Simulation summary

| crystal | space group | system | theory | remark | calculated direct band gap [eV] | experimental value |
|---|---|---|---|---|---|---|
| scheelite-type SrMoO4 | I41/a | (001) surface, 12.2 Å film | PBE0@PBE | - | 6.207 | - |
| α-alane | - | - | HSE06@PBE | - | 3.375 | optical gap = 3.72 eV (powder, UV-vis diffuse reflectance absorption edge) |
| SnPb2Mg3Se6 | No. 12 | (010) facet, 18.5 Å thick | revTPSS | - | 0.495 | - |
| beta-TaNO | P21/c | (001) surface, 10.3 Å film | TPSS | - | 2.005 | bulk TaNO (P21/c): smallest direct gap = 2.67 eV (powder, optical) |
| PbSi5C6 | No. 157 | (10-10) facet, 4.8 Å thick | DFT (PBE) | - | 0.501 | - |
| Cd2SeTe | P3m1 | (11-20) surface, 4.5 Å film | DFT (PBE) | - | 2.144 | - |
| cubic K3Sb | Fm-3m | (110) surface, 17.4 Å film | LAK | doubtful: the cells may differ in a second way, such as a distortion that only some of them made, so their differences needn't come from the stated change | 0.883 | K3Sb (cubic, Fm-3m): band gap = 1.4 eV (p-type photocathode) |
| Ga2AlAs3 | No. 156 | - | DFT-LDA | - | 0.289 | - |
| Ge2Sb2Te5 | Cm | (010) surface, 12.0 Å film | HSE06 hybrid DFT | - | 0.885 | bulk Ge2Sb2Te5 (hexagonal, P-3m1): optical gap = 0.5 eV |
| AlBN2 | P3m1 | (11-20) surface, 5.7 Å film | HSEsol | - | 3.583 | - |
| AgInI4 | No. 10 | freestanding sheet, 3 layers thick | HSE06@PBE | - | 1.554 | - |
| ordered Ge0.25Si0.75 | No. 156 | - | PBE0@PBE | - | 1.852 | - |
| B4 magnesia | - | (10-10) facet, 11.4 Å thick | DFT (PBEsol) | - | 3.032 | bulk MgO (Fm-3m): band gap = 7.8 eV (direct) |
| BaSrPI | No. 160 | - | HSE06@PBE | - | 2.138 | - |
| tantala | No. 59 | (010) facet, 6.6 Å thick | PBE0@PBE | - | 5.381 | bulk Ta2O5 (Amm2): band gap = 4.0 eV (powder, diffuse reflectance) |
| InGaAlAs3 | No. 44 | (100) facet, 8.2 Å thick | DFT (PBEsol) | - | 1.103 | - |